At the HISS level, MgHg4Te5 (R3m) shows a volume of 34.4 Å^3/atom. According to HSE06, orthorhombic Hf2 S1 Se1 Te2 (Imm2) has an E_form of -1.08 eV per atom. According to r²SCAN, orthorhombic NiAl (nickel monoaluminide) (Cmcm) has a volume of 12.2 Å^3/atom. Experiment gives NiAl (Pm-3m) a volume of 11.96 Å³/atom (diffraction). According to PBEsol, orthorhombic As1 Ga2 In2 Sb3 (Pmm2) has a volume of 29.9 Å^3/atom. According to r²SCAN, CuGeTe (Pmn21) (on the lattice of PdGeTe) has an electrical resistivity at 300 K of 31.5 uOhm cm. At the optB88-vdW level, cubic F6 Tl2 V1 (Fm-3m) (+1.6% uniaxial strain along [111]) (remark: doubtful: the average over energy may be far from the value at the Fermi level itself, and can even change the other way) shows a N(E) within ~0.2 eV of E_F of 0.874 states/eV per atom. According to rVV10, trigonal C1 Hf1 Nb1 Sn1 (P-3m1) has an E_form of -0.57 eV per atom. According to PBEsol+SOC, orthorhombic F6 N1 O2 Pt1 (Cmmm) (at 3 GPa) has a largest on-site spin moment of 0.223 Bohr magnetons and a maximum absolute site-resolved orbital moment m_orb of 0.301 Bohr magnetons.